DFT results

With rVV10, we obtain for Cd2MnI5Cl [Cm] (+3% uniaxial strain along [100], other dimensions held) a largest on-site spin moment of 4.397 μB, a strain energy per atom of 3.918 meV atom⁻¹ and a uniaxial tensile stress (negative in compression) of 1.168 GPa.
With HSE, we obtain for MgCuF4 [P21/c, No. 14] a largest on-site spin moment of 0.846 μB.
With r²SCAN, we obtain for CuMg2As2O8 [P-1, No. 2] a largest on-site spin moment of 0.700 μB.
Calculations on PbFe2I6 [C2/m] with B3LYP yield a largest on-site spin moment of 3.543 μB.
With HSEsol, we obtain for rhombohedral NiF3 [R-3c, No. 167] a largest on-site spin moment of 1.082 μB.
With DFT-LDA, we obtain for CuCrO2 [Cmcm] (+3% uniaxial strain along [100], other dimensions held) a largest on-site spin moment of 2.883 μB. Experiment gives unstrained CuCrO2 (R-3m) an ordered moment of 2.8 μB (single crystal, for Cr, 5 K, neutron diffraction).
With GGA-PBEsol, we obtain for Ba2V3O9 [P21] (+1.5% uniaxial strain along [001]) a largest on-site spin moment of 0.715 μB, a strain energy per atom of 0.926 meV atom⁻¹ and a uniaxial tensile stress (negative in compression) of 1.410 GPa.
Calculations on NaMnCl3 [R-3, No. 148] (-3% biaxial strain parallel to (11-20)) with GGA-PBEsol yield a largest on-site spin moment of 4.426 μB, a strain energy per atom of 5.850 meV atom⁻¹ and a half-trace of the in-plane stress tensor (compression negative) of -1.396 GPa.